Calculated properties

- Cu3PSe4 [P-43m]: DFT-LDA formation enthalpy -0.1 eV per atom
- Ba2MgS3 [P-3m1]: vdW-DF-C09 formation enthalpy -2.2 eV per atom
- SnSTe [P3m1]: HSE06+D3(BJ) N(E) within ~0.2 eV of E_F 0.135 states/eV per atom
- BaF2 [P63/mmc]: RPA@r2SCAN formation enthalpy -4.0 eV per atom; vs observed: BaF2 (Fm-3m): formation enthalpy -286.5 kcal/mol
- LiLa2CuO2S2 [P-4m2], (100) in-plane biaxial strain of +0.8%: r2SCAN meta-GGA (remark: without LO-TO splitting) highest phonon wavenumber at q = 0 (without LO–TO splitting) 483 1/cm
- YNbO4 [P2/c], under 7.5 GPa pressure: HSE06+BSE binding energy of the lowest zero-momentum exciton 1.051 eV, BSE refractive index at 589 nm 2.253
- anatase (TiO2), uniaxially strained by +1.6% along [001]: GGA-PBEsol volume 11 Å³ per atom; vs observed: unstrained TiO2 (I41/amd): volume 12.01 Å³/atom (diffraction)
- C15 TaCr2, uniaxially strained by +2% along [111]: HSE06 hybrid DFT N(E) within ~0.2 eV of E_F 0.527 states/eV per atom, E_strained − E_unstrained 4.307 meV per atom, uniaxial stress (tension positive) 5.321 GPa
- delafossite AgAlO2 [R-3m]: BLYP average high-frequency dielectric constant 5.615, directionally averaged long-wavelength refractive index 2.370, optical anisotropy Δn (n_e − n_o) -0.106
- RhPtAl2 [Cmmm], cell parameters taken from RhNiAl2: GGA-PBEsol min. optical phonon freq. at Γ (imag. as negative) 110.8 1/cm
- Rb2CaMgF6 [Fm-3m], under 3 GPa pressure: r2SCAN meta-GGA min. optical phonon freq. at Γ (imag. as negative) 86.03 1/cm
- K2CaPbBr6 [R3]: GGA-PBEsol (remark: without LO-TO splitting) highest phonon wavenumber at q = 0 (without LO–TO splitting) 181 1/cm
- TaFeIr2 [I-4m2], cell parameters taken from CrFeIr2: r2SCAN meta-GGA net magnetic moment μ 0.7 μ_B/atom
- ZnLa3O [Pm-3m]: HSE06 hybrid DFT volume 25 Å³ per atom
- Ga3Al2AsSb4 [R3m]: r2SCAN meta-GGA volume 28 Å³ per atom
- RuCuAl6 [Fm-3m]: HSE06 hybrid DFT (remark: without LO-TO splitting) highest phonon wavenumber at q = 0 (without LO–TO splitting) 375 1/cm